Calculated properties

As measured, Ho2O3 (C-type, Ia-3) has a formation enthalpy of -1880.7 kJ/mol (298 K). Calculations on holmium(III) oxide (space group R-3c) with optB86b-vdW yield a formation energy from the elements of -3.8 eV atom⁻¹.
With r2SCAN+rVV10, we obtain for Rb2CrCl5 (space group I4mm) a formation energy from the elements of -1.9 eV atom⁻¹.
Calculations on Cs2Co2Te2Cl (space group I4/mmm) (double counting: following, kelvin: 600) with PBEsol+DMFT at 600 K yield a smaller of the magnetic-ion shares of the valence and conduction band edge states in DMFT, taken as 0 when no gap exists or a wide band sets it of 0.0 %.
Calculations on CaNi2Si (space group P63/mmc) with r²SCAN yield a ρ of 4.61 g cm⁻³, a cohesive energy Ec of 4.56 eV atom⁻¹ and a density of states at the Fermi energy of 0.54 per eV per atom.
Calculations on (H3O)2KAl3F12 (space group R-3m) with r2SCAN+rVV10 yield a ρ of 2.12 g cm⁻³, a signed distance to the hull of all other phases (positive above) of 29 meV/atom and a cohesive energy Ec of 4.54 eV atom⁻¹.
Calculations on Mn5FeSi2 (space group P-4m2) with r²SCAN yield a ρ of 6.77 g cm⁻³, a cohesive energy Ec of 4.02 eV atom⁻¹ and a density of states at the Fermi energy of 0.35 per eV per atom.
With GGA-PBE, we obtain for GdPd2Al3 (space group P6/mmm) a maximum local magnetic moment of 7.00 μB, a magnetisation μ0M of 0.00 T, an absolute DOS spin polarization at EF of 0.0 % and a FM stabilisation energy against the most favourable competing order of -5 meV per magnetic atom.
With r²SCAN, we obtain for Na3CoFeO4 (space group C2) a ρ of 3.69 g cm⁻³ and a cohesive energy Ec of 4.22 eV atom⁻¹.
Experimentally, Cs2Cu3ZrF12 (R-3m) has a volume of 16.79 Å³/atom (292 K, diffraction). With HSE, we obtain for Cs2Cu3ZrF12 (space group R-3m) a cell volume per atom of 17 A^3/atom.
Calculations on Ba2Sr2Cu3FeO8 (space group P-4m2) with r²SCAN yield a net magnetization of 0.0 μ_B/atom.
With HSE, we obtain for Cs3Y2PdSb3 (space group Pmmn) a theoretical smallest direct gap of 1.39 eV.
With r²SCAN, we obtain for BaSr2UO6 (space group Pc) a net magnetization of 0.0 μ_B/atom.
With r2SCAN+rVV10, we obtain for Zr2OSe3 (space group P-3m1) a cell volume per atom of 22 A^3/atom.
With HSE, we obtain for RbBa2Ta3O10 (space group I4mm) a theoretical band gap Eg of 1.9 eV.
With r²SCAN, we obtain for TaNiIr2 (space group Cmcm) a net magnetization of 0.2 μ_B/atom.
With r²SCAN, we obtain for CoNi5Rh (space group Cm) a maximum local magnetic moment of 2.10 μB, a magnetisation μ0M of 0.98 T, an absolute DOS spin polarization at EF of 73 % and a FM stabilisation energy against the most favourable competing order of 58 meV per magnetic atom.